DFT results

Formula  Symmetry  Case  experiment  Functional  Result
antimonselite (Sb2Se3)  -  -  Debye temperature = 240 K (orthorhombic)  PBEsol  longitudinal sound velocity 2.79 km s⁻¹; shear-wave speed 1.52 km s⁻¹; T_Debye 163 K
CdMoTeO6  No. 113  -  volume = 14.05 Å³/atom (diffraction)  BLYP  average volume per atom 16.1 Å^3/atom
L21 Ni2NbAl  -  -  a = 5.974 Å (Cu2MnAl type)  vdW-DF-cx  a-axis lattice constant 5.941 Å
B1 NaF  -  based on the r2SCAN crystal structure  band gap = 11.0 eV  LC-ωPBE  computed minimum direct band gap 14.43 eV